Computed values

At the OFR2 level, Sr₂PtCoSi₂ (P4̄m2) ((001) plane strained biaxially by -0.8%) shows a density of states within about 0.2 eV of the Fermi energy of 0.408 states/eV per atom, a strain energy E_s of 1.212 meV atom⁻¹ and a direction-averaged in-plane stress σ_ip (positive for tension) of -1.046 GPa.

According to GGA-PBEsol, TiPt₂Al (Fm3̄m) has a density of states within about 0.2 eV of the Fermi energy of 0.843 states/eV per atom and a Fermi-surface average of v_F of 3.925 10⁵ m/s.

According to HSE, Co₄Pd₃Mn₂ (C2/m) has a density of states within about 0.2 eV of the Fermi energy of 0.254 states/eV per atom, a spin polarization around the Fermi energy of -19.13 % and a maximum atom-resolved spin moment of 3.997 μ_B.

At the LDA+SOC level, HfTiMoPd (P4mm) (+2.4% biaxial strain in the (001) plane) shows a density of states within about 0.2 eV of the Fermi energy of 0.720 states/eV per atom and a Fermi-surface average of v_F of 3.438 10⁵ m/s.

At the GGA-PBEsol level, In4Cd3 (R-3m) (remark: doubtful: it relaxed to a cell whose proportions differ from the given one's by over 8%) shows a density of states within about 0.2 eV of the Fermi energy of 0.409 states/eV per atom.

At the r²SCAN level, UAu2 (P6/mmm) (remark: not the ground state; doubtful: it relaxed to a cell whose proportions differ from the given one's by over 8%) shows a density of states within about 0.2 eV of the Fermi energy of 1.004 states/eV per atom, a Fermi-surface average of v_F of 2.802 10⁵ m/s, a spin polarization around the Fermi energy of 33.57 % and a maximum atom-resolved spin moment of 2.228 μ_B. In experiments on it, the ordered moment is 1 μB (for U, 2 K, magnetometry and neutron diffraction).

According to N12-SX, Pd₂Se (P6₃/mmc) (fixed Pd₂Te cell) has a density of states within about 0.2 eV of the Fermi energy of 0.515 states/eV per atom.

At the GGA-PBEsol level, Ba2CuO3 (Immm) (+1.2% biaxial strain in the (001) plane) shows a density of states within about 0.2 eV of the Fermi energy of 0.117 states/eV per atom, a strain energy E_s of 2.004 meV atom⁻¹ and a direction-averaged in-plane stress σ_ip (positive for tension) of 1.769 GPa.

According to TM, MnRhCoSi (F4̄3m) ((001) plane strained biaxially by -2%) has a density of states within about 0.2 eV of the Fermi energy of 0.257 states/eV per atom, a Fermi-surface average of v_F of 6.087 10⁵ m/s, a spin polarization around the Fermi energy of 99.81 % and a maximum atom-resolved spin moment of 3.298 μ_B.

At the optB86b-vdW level, ordered Si₂Se₂.₅S₀.₅ (C2/m) shows a density of states within about 0.2 eV of the Fermi energy of 0.256 states/eV per atom.

According to GGA-PBEsol, AuSn₄InSb₄ (P2) (at 1.5 gigapascals) has a density of states within about 0.2 eV of the Fermi energy of 0.487 states/eV per atom.

At the r²SCAN level, Y₃PdAg₂ (P4/mmm) shows a density of states within about 0.2 eV of the Fermi energy of 0.672 states/eV per atom.

According to r2SCAN+D3(BJ), In₃As₂Sb (P3̄m1) (+2.4% uniaxial deformation along [0001], cell otherwise fixed) has a density of states within about 0.2 eV of the Fermi energy of 0.451 states/eV per atom.

At the HSE level, LaB₆ (Pm3̄m) (fixed CaB₆ cell) shows a density of states within about 0.2 eV of the Fermi energy of 0.107 states/eV per atom.

According to optB86b-vdW, Mn₂HgC (R3̄m) has a density of states within about 0.2 eV of the Fermi energy of 0.547 states/eV per atom, a Fermi-surface average of v_F of 2.909 10⁵ m/s, a spin polarization around the Fermi energy of -47.00 % and a maximum atom-resolved spin moment of 2.380 μ_B.

According to GGA-PBEsol, Nb₃MoC₄ (R3̄m) has a density of states within about 0.2 eV of the Fermi energy of 0.394 states/eV per atom, a Hill shear modulus of 211.0 GPa, a VRH Young's modulus of 521.7 GPa, an elastic stiffness coefficient c11 of 594.8 GPa, an elastic stiffness coefficient c12 of 176.4 GPa and an elastic stiffness coefficient c13 of 217.6 GPa.

According to r²SCAN, CoPt₂Cu₂ (P3̄m1) has a density of states within about 0.2 eV of the Fermi energy of 0.665 states/eV per atom, a spin polarization around the Fermi energy of -48.08 % and a maximum atom-resolved spin moment of 2.077 μ_B.

At the LAK level, Ti₃HfNb₂GeSi₂ (Amm2) shows a density of states within about 0.2 eV of the Fermi energy of 0.333 states/eV per atom.

According to DFT-LDA, MgPdAu₆ (I4/mmm) has a density of states within about 0.2 eV of the Fermi energy of 0.309 states/eV per atom.

At the DFT-LDA level, In2AlAs2Sb (P-3m1) shows a density of states within about 0.2 eV of the Fermi energy of 0.480 states/eV per atom.

According to rev-vdW-DF2, Ta2P3 (C2/m) has a density of states within about 0.2 eV of the Fermi energy of 0.503 states/eV per atom.

At the M06-SX level, AgNiSn (F4̄3m) shows a density of states within about 0.2 eV of the Fermi energy of 0.358 states/eV per atom and a Fermi-surface average of v_F of 12.36 10⁵ m/s.

At the rev-vdW-DF2 level, FeV₂S₆ (C2/m) (+2% axial strain in the [010] direction) shows a density of states within about 0.2 eV of the Fermi energy of 0.398 states/eV per atom, a strain energy E_s of 3.119 meV atom⁻¹ and a σ_uniaxial (tensile > 0) of 2.749 GPa.

At the MS-B86bl level, 3R-TaSe₂ (at 6 gigapascals) shows a density of states within about 0.2 eV of the Fermi energy of 0.738 states/eV per atom and a Fermi-surface average of v_F of 3.077 10⁵ m/s.